## L12 Pt₃In (No. 221)
r²SCAN results
elastic constant C44: 88.84 GPa
Poisson's ratio (Hill average): 0.355
longitudinal speed of sound in a polycrystal: 4.177 km/s
transverse speed of sound in a polycrystal: 1.982 km/s
elastic Debye temperature: 262.5 K
observed: Debye temperature 272 K (Cu3Au type, calorimetric, extrapolated to 0 K)

## ordered Ge₁.₅Si₁.₅N₄ (No. 166)
PET-OMat-S (machine-learned potential) results
elastic constant C44: 186.4 GPa
Poisson's ratio (Hill average): 0.180
Vickers hardness (empirical estimate): 31.62 GPa
longitudinal speed of sound in a polycrystal: 10.09 km/s
transverse speed of sound in a polycrystal: 6.298 km/s
elastic Debye temperature: 982.1 K

## wolfram
r²SCAN+rVV10 results
elastic constant C44: 150.0 GPa
Poisson's ratio (Hill average): 0.291
longitudinal speed of sound in a polycrystal: 5.322 km/s
transverse speed of sound in a polycrystal: 2.888 km/s
elastic Debye temperature: 383.4 K
observed: C44 160.6 GPa (single crystal, 300 K), Poisson's ratio 0.28 (bcc), longitudinal speed of sound 5.41 km/s (bulk (plate) velocity, drawn), transverse speed of sound 2890 m/s, or 2.89 km/s (298 K, annealed), Debye temperature 383 K (A2)

## ordered InP₀.₅As₀.₅ (No. 156)
RPBE results
elastic constant C44: 22.24 GPa
Poisson's ratio (Hill average): 0.271
Vickers hardness (empirical estimate): 3.986 GPa
longitudinal speed of sound in a polycrystal: 4.202 km/s
transverse speed of sound in a polycrystal: 2.357 km/s
elastic Debye temperature: 253.3 K

## B₃N₂P (No. 194)
GFN1-xTB (tight binding) results
remark: doubtful: it relaxed to a cell whose proportions differ from the given one's by over 8%
elastic constant C44: 3.56 GPa
Poisson's ratio (Hill average): 0.351

## Hf₃MoNb₂N₆ (No. 164)
MACE-MPA-0 (machine-learned potential) results
elastic constant C44: 143.0 GPa
Poisson's ratio (Hill average): 0.339
longitudinal speed of sound in a polycrystal: 5.951 km/s
transverse speed of sound in a polycrystal: 2.940 km/s
elastic Debye temperature: 437.8 K

## ordered GaP₀.₅Sb₀.₅ (No. 115), on the lattice of Ga2AsSb
PBEsol results
elastic constant C44: 43.78 GPa
Poisson's ratio (Hill average): 0.199
longitudinal speed of sound in a polycrystal: 4.502 km/s
transverse speed of sound in a polycrystal: 2.760 km/s
elastic Debye temperature: 307.8 K

## MnCoO₂ (No. 141)
MACE-MPA-0 (machine-learned potential) results
elastic constant C44: 74.47 GPa

## In2AlP2As (I-4m2)
GFN1-xTB (tight binding) results
elastic constant C44: 26.42 GPa

## FeNi₉ (No. 187)
EAM (force field) results
elastic constant C44: 50.08 GPa

## PbCd2SSe2 (P-3m1)
AM05 results
elastic constant C44: 31.90 GPa
Poisson's ratio (Hill average): 0.317
longitudinal speed of sound in a polycrystal: 3.713 km/s
transverse speed of sound in a polycrystal: 1.921 km/s
elastic Debye temperature: 223.7 K

## MnFe₂Ni₃ (No. 123)
MEAM (force field) results
elastic constant C44: 75.95 GPa
Poisson's ratio (Hill average): 0.326
longitudinal speed of sound in a polycrystal: 5.668 km/s
transverse speed of sound in a polycrystal: 2.880 km/s
elastic Debye temperature: 424.9 K

## MgSnCS (No. 160)
PET-MAD-S 1.6 (machine-learned potential) results
elastic constant C44: 19.29 GPa
Poisson's ratio (Hill average): 0.302
longitudinal speed of sound in a polycrystal: 4.836 km/s
transverse speed of sound in a polycrystal: 2.575 km/s
elastic Debye temperature: 312.8 K

## AgCuSn₂ (No. 164)
SevenNet-0 (machine-learned potential) results
elastic constant C44: 23.09 GPa
Poisson's ratio (Hill average): 0.441

## rutile SnO2 (P42/mnm), started as Pnnm
rigid-ion Morse (force field) results
elastic constant C44: 125.5 GPa
energy relative to the rutile structure: 0.000 meV/atom
observed: C44 103.7 GPa (single crystal)

## MnFe₂ (No. 164)
MEAM (force field) results
elastic constant C44: 62.99 GPa
Poisson's ratio (Hill average): 0.277
longitudinal speed of sound in a polycrystal: 5.685 km/s
transverse speed of sound in a polycrystal: 3.159 km/s
elastic Debye temperature: 458.6 K

## B2 cobalt monoaluminide (No. 221)
LDA results
elastic constant C44: 157.3 GPa
Poisson's ratio (Hill average): 0.252
longitudinal speed of sound in a polycrystal: 7.565 km/s
transverse speed of sound in a polycrystal: 4.359 km/s
elastic Debye temperature: 648.7 K
observed: Debye temperature 630 K (calorimetric, adiabatic low-temperature calorimetry)

## Na₆SbBi (No. 187)
PET-MAD-S 1.6 (machine-learned potential) results
elastic constant C44: 5.89 GPa

## Al₂AgCu (No. 187)
EAM (force field) results
remark: doubtful: it relaxed to a cell whose proportions differ from the given one's by over 8%
elastic constant C44: 22.54 GPa
Poisson's ratio (Hill average): 0.369
longitudinal speed of sound in a polycrystal: 4.934 km/s
transverse speed of sound in a polycrystal: 2.248 km/s
elastic Debye temperature: 302.0 K

## Sc2Ta2Al3 (P6/mmm)
PET-OMat-S (machine-learned potential) results
elastic constant C44: 69.75 GPa

## AuCuAl₂O₄ (No. 187)
SevenNet-l3i5 (machine-learned potential) results
elastic constant C44: 31.76 GPa
Poisson's ratio (Hill average): 0.330
longitudinal speed of sound in a polycrystal: 5.982 km/s
transverse speed of sound in a polycrystal: 3.016 km/s
elastic Debye temperature: 454.3 K

## ordered GaAs₀.₅Sb₀.₅ (No. 156)
PBEsol results
elastic constant C44: 27.85 GPa
Poisson's ratio (Hill average): 0.258
Vickers hardness (empirical estimate): 5.056 GPa
longitudinal speed of sound in a polycrystal: 4.343 km/s
transverse speed of sound in a polycrystal: 2.479 km/s
elastic Debye temperature: 278.3 K

## Li2AgIn (F-43m)
rev-vdW-DF2 results
elastic constant C44: 37.11 GPa
Poisson's ratio (Hill average): 0.319

## InAlSn₂O₆ (No. 146)
MACE-MPA-0 (machine-learned potential) results
elastic constant C44: 48.15 GPa
Poisson's ratio (Hill average): 0.348
longitudinal speed of sound in a polycrystal: 5.714 km/s
transverse speed of sound in a polycrystal: 2.760 km/s
elastic Debye temperature: 395.3 K

## Fe₂IrPd (No. 123)
MACE-MPA-0 (machine-learned potential) results
remark: not the ground state
elastic constant C44: 103.2 GPa
Poisson's ratio (Hill average): 0.288
longitudinal speed of sound in a polycrystal: 4.734 km/s
transverse speed of sound in a polycrystal: 2.585 km/s
elastic Debye temperature: 358.1 K

## SnNbGe2 (P3m1)
PET-OMAD-S (machine-learned potential) results
elastic constant C44: 3.20 GPa
Poisson's ratio (Hill average): 0.453
longitudinal speed of sound in a polycrystal: 3.432 km/s
transverse speed of sound in a polycrystal: 1.010 km/s
elastic Debye temperature: 115.4 K

## palladium
PBEsol results
elastic constant C44: 76.54 GPa
observed: C44 71.7 GPa (at room temperature, on a single crystal)

## InAlSb2 (R3m), on the lattice of InGaSb2
PET-OMat-S (machine-learned potential) results
elastic constant C44: 19.16 GPa
Poisson's ratio (Hill average): 0.285
longitudinal speed of sound in a polycrystal: 3.863 km/s
transverse speed of sound in a polycrystal: 2.120 km/s
elastic Debye temperature: 218.6 K

## HfNb5N6 (P-31m)
MACE-MPA-0 (machine-learned potential) results
elastic constant C44: 135.1 GPa

## Ag₃Hg (No. 221)
r²SCAN+rVV10 results
elastic constant C44: 39.90 GPa
Poisson's ratio (Hill average): 0.382
longitudinal speed of sound in a polycrystal: 3.382 km/s
transverse speed of sound in a polycrystal: 1.480 km/s
elastic Debye temperature: 189.7 K

## ordered In₀.₂₅Ga₀.₇₅S (No. 156)
PET-OMat-S+D3(BJ) (machine-learned potential) results
elastic constant C44: 10.76 GPa
Poisson's ratio (Hill average): 0.240

## sodium yttrium tetrafluoride (No. 166)
SevenNet-0 (machine-learned potential) results
elastic constant C44: 24.43 GPa
Poisson's ratio (Hill average): 0.262
longitudinal speed of sound in a polycrystal: 4.951 km/s
transverse speed of sound in a polycrystal: 2.810 km/s
elastic Debye temperature: 382.2 K